DFT results

At the r²SCAN level, Li2VRhAs2 in P-4m2 shows a mean atomic volume of 16 Å^3/atom.

According to r²SCAN, Sc2Mn3Co in C2/m has an enthalpy of formation of -0.2 eV per atom.

According to r2SCAN+U, K6Mn2Mo5O20 in P1 has a max. atomic moment of 4.24 μB, a saturation magnetic polarisation Js of 0.00 T and a magnetic energy difference ΔE = E_other − EFM (lowest-energy other order) of -10 meV per magnetic atom.

At the r²SCAN level, Cs2LiScI6 in Fm-3m shows a mean atomic volume of 41 Å^3/atom.

According to r2SCAN+rVV10, KAg2TaSe4 in Ama2 has a mean atomic volume of 29 Å^3/atom.

At the r2SCAN+rVV10 level, TlSrBr3 in Pnma shows a magnetization M of 0.0 μB/atom.

According to PBE, LiMg2Pd in Fm-3m has a density ρ of 3.93 g/cm³, a ΔE vs. competing phases of -68 meV atom⁻¹, a cohesion energy of 2.55 eV per atom and a density of states at the Fermi level of 0.40 per eV per atom.

According to r²SCAN, Rb2Cu2ZrS4 in C2/m has a density ρ of 4.35 g/cm³, a ΔE vs. competing phases of 4 meV atom⁻¹ and a cohesion energy of 4.26 eV per atom.

At the r2SCAN+U level, CuFeF5 in C2/m shows a mean atomic volume of 13 Å^3/atom.

At the PBE level, NaLiTe in P63/mmc shows a density ρ of 3.46 g/cm³, a ΔE vs. competing phases of 44 meV atom⁻¹ and a cohesion energy of 2.66 eV per atom.

At the r²SCAN level, SrMn2As2 in I4/mmm shows a density ρ of 5.29 g/cm³ and a cohesion energy of 3.72 eV per atom.

At the r2SCANh level, rock-salt BaO in Fm-3m shows a mean atomic volume of 21 Å^3/atom.

According to r2SCAN+rVV10, RbCd2Zn2Sb3 in P63/mmc has a shear modulus of elasticity of 16 GPa and a tensile modulus of 42 GPa.

According to r2SCAN+U, CaMn2O4 in Pbcm has an enthalpy of formation of -2.5 eV per atom.

As measured, LiCaMgSiN3 (C2/m) has a band gap of 4.6 eV (powder, doped, UV/vis reflectance edge). At the HSE06 level, LiCaMgSiN3 in C2/m shows a computed energy gap of 4.2 eV.

At the PBE level, Mn3S16 in P-1 shows a magnetization M of 0.0 μB/atom.

According to PBE, Rb2TeI6 in Fm-3m has an enthalpy of formation of -0.8 eV per atom.

At the r²SCAN level, RbPbVO4 in P21/m shows a magnetization M of 0.0 μB/atom.

At the r²SCAN level, RbReF5 in P4/mmm shows a magnetization M of 0.0 μB/atom.

According to a learned potential, which relaxed it where DFT didn't, V2O5 in P21/m has an average atomic volume at the MLIP-relaxed geometry of 11.20 Å^3/atom, a formation energy (MLIP relaxation, no DFT) of -2.320 eV per atom and a distance to the convex hull for the structure optimised solely with a machine-learnt potential of 7 meV atom⁻¹.

According to r²SCAN, LiYCu2As2 in P-3m1 has an incompressibility of 84 GPa.

According to r²SCAN, VCrH2 in R-3m (no spin) has a density ρ of 6.17 g/cm³, a cohesion energy of 3.21 eV per atom and a density of states at the Fermi level of 0.78 per eV per atom.

At the r2SCAN+rVV10 level, RbSc2O3F in P21/m shows a magnetization M of 0.0 μB/atom.

According to PBE, Th3Ni3Bi4 in I-43d (no spin) has an enthalpy of formation of -0.7 eV per atom.

At the r2SCAN+U level, Co2PdCl6 in P-3m1 shows a density ρ of 3.57 g/cm³ and a ΔE vs. competing phases of 27 meV atom⁻¹.

In the lab, Mn2CoGa (F-43m) shows a band gap of 0 eV (metallic, no gap). According to PBE, Mn2CoGa in R-3m has a computed energy gap of 0.0 eV.

According to HSE06, Sr2LuTa3O11 in P21/m has a computed energy gap of 5.5 eV.

At the PBE level, Sn2(BO3)Br in P321 shows an enthalpy of formation of -1.6 eV per atom.

At the r²SCAN level, KCuCrF6 in I-4m2 shows a magnetization M of 0.0 μB/atom.

At the r²SCAN level, ZrTi2Si2 in I4/mmm shows a magnetization M of 0.0 μB/atom.

According to r²SCAN, ZrFe5 in P63mc has a magnetization M of 2.0 μB/atom.

At the r²SCAN level, NpOsSi in Pnma shows a mean atomic volume of 18 Å^3/atom.